Mn4CdO8 [C2/m] / revPBE / calculated band gap: 0.00 eV
Mn2FeCo [Immm], +1.6% biaxial strain in the (001) plane / DFT-PBEsol / volume: 10.9 Å³ per atom
GeSi5 [C2/m], +1.2% biaxial strain in the (100) plane / Tersoff (force field) / volume: 20.7 Å³ per atom
TaPtS4, two-dimensional crystal, +4.5% biaxial strain in its plane / DFT-PBE / calculated band gap: 0.00 eV
rock salt lead selenide [Fm-3m] / DFT-PBEsol / lattice constant a: 6.099 Å / density: 8.379 g/cm³ / mean distance to the nearest neighbour: 3.049 Å / shortest distance from Se to its first shell of neighbours: 3.049 Å / longest distance from Se to its first shell of neighbours: 3.049 Å [measured: a = 6.12 Å (rock-salt, 300 K), density = 8.273 g/cm³ (NaCl type, X-ray density from lattice constant)]
Co2Si (dicobalt silicide) [P6_3/mmc], at 10 GPa / DFT-PBE / volume: 10.3 Å³ per atom [measured: Co2Si (Pnma) at ambient pressure: volume = 10.89 Å³/atom (diffraction)]
BaO6BrCl [Cc] / DFT-PBEsol / volume: 17.6 Å³ per atom
high-temperature tetragonal niobium oxyphosphate, -1% biaxial strain in the (001) plane / PET-OMat-S (machine-learned potential) / volume: 12.6 Å³ per atom [measured: unstrained NbPO5 (P4/n): volume = 11.97 Å³/atom (diffraction)]
Fe2Sn [Cmmm] / PET-OMat-S (machine-learned potential) (remark: doubtful: it relaxed to a cell whose proportions differ from the given one's by over 8%) / formation energy: 0.27 eV per atom
Mn2Ir4HgGe [R-3m], -1.5% biaxial strain in the (0001) plane / PET-OMat-S (machine-learned potential) / energy relative to the unstrained cell: 6.951 meV/atom / mean in-plane stress, positive in tension: -4.932 GPa
ScAlO3 (scandium aluminate) [R32] / DFT (LDA) / volume: 9.8 Å³ per atom [measured: ScAlO3 (Pnma): volume = 9.30 Å³/atom (diffraction)]
AlB3N4 [Imm2] / DFT (LDA) / calculated smallest direct gap: 2.640 eV